Computed values

LAK run on cassiterite (SnO2) finished: average volume per atom = 12.2 A^3/atom; vs observed: volume = 11.92 Å³/atom (diffraction)
SevenNet-l3i5+D3(BJ) (machine-learned potential) run on In6TeSe2S3 (Cm) finished: average volume per atom = 29.2 A^3/atom
GGA-PBEsol run on monoclinic O6 Si2 Ti1 (C2, no. 5) (remark: doubtful) finished: CBM effective mass = 5.67 m_e
PET-OMat-S (machine-learned potential) run on rhombohedral Fe1 Ni1 O3 (R-3, no. 148) finished: average volume per atom = 10.2 A^3/atom
PW91 run on beta-cristobalite SiO2 (I-42d, no. 122), (001) biaxial strain, ε = +1% finished: energy relative to the unstrained structure = 0.282 meV per atom, direction-averaged in-plane stress σ_ip (positive for tension) = 0.465 GPa
GGA-PBEsol run on HT-LiCoO2 finished: average volume per atom = 7.9 A^3/atom; vs observed: volume = 8.04 Å³/atom (298 K, diffraction)
GGA-PBEsol run on trigonal Cs1 F6 Rb1 Sn1 (P-3m1, no. 164), P-3m1 configuration, 100% heteroatomic pairs finished: density ρ = 4.614 g/cm^3, average nearest-neighbour interatomic distance = 2.221 Å, unit cell dimension a = 6.181 Å, c = 9.812 Å
GGA-PBE run on tetragonal C1 Ge1 O4 (P4/nbm, no. 125) finished: average volume per atom = 8.1 A^3/atom
PET-OMAD-S (machine-learned potential) run on monoclinic S8 Sn2 Ti1 Zr1 (C2/m, no. 12), (001) biaxial strain, ε = -3.6% finished: energy relative to the unstrained structure = 19.27 meV per atom, direction-averaged in-plane stress σ_ip (positive for tension) = -4.233 GPa
MACE-MPA-0 (machine-learned potential) run on rhombohedral Ag1 Na1 O1 (R3m, no. 160) finished: Hill-averaged shear modulus G_H = 13.39 GPa, E_Hill = 37.00 GPa, elastic constant C11 = 75.06 GPa, elastic constant C12 = 44.72 GPa, elastic constant C13 = 45.26 GPa, elastic constant C33 = 55.44 GPa
PET-MAD-S 1.6 (machine-learned potential) run on Sn3PbO4, sheet (remark: without LO-TO splitting) finished: ω_max(Γ) = 544 cm^-1
r²SCAN run on Au3PTe4 (I-42m) finished: density ρ = 7.935 g/cm^3, average nearest-neighbour interatomic distance = 2.635 Å, unit cell dimension a = 6.217 Å, c = 12.26 Å, mean bond length between the Au site and its 4 nearest neighbours = 2.711 Å